Calculated properties

Y3AgZn2 in P4/mmm
functional: PET-OMAD-S (machine-learned potential)
V/N: 22.2 Å3/atom

Ag₃VS₃Se in #160
functional: r2SCAN meta-GGA
V/N: 27.2 Å3/atom

Ru₄Ir in #166
functional: r2SCAN meta-GGA
V/N: 13.7 Å3/atom

lanthanum sulfide (La₂S₃) in #70
functional: PET-OMat-S+D3(BJ) (machine-learned potential)
V/N: 30.7 Å3/atom
lab value: La2S3 (Pnma): volume = 25.78 Å³/atom (diffraction)

YAlSi in I41md
functional: DFT-LDA
V/N: 19.3 Å3/atom
lab value: YAlSi (Cmcm): volume = 19.57 Å³/atom (diffraction)

ordered Hf₀.₅Ti₀.₅V₅ in #12
functional: HSE06 hybrid DFT
V/N: 14.2 Å3/atom

Sc₂O in #164
functional: r2SCAN meta-GGA
V/N: 15.7 Å3/atom

SrPd2SnP in Fmm2
functional: r2SCAN meta-GGA
V/N: 20.6 Å3/atom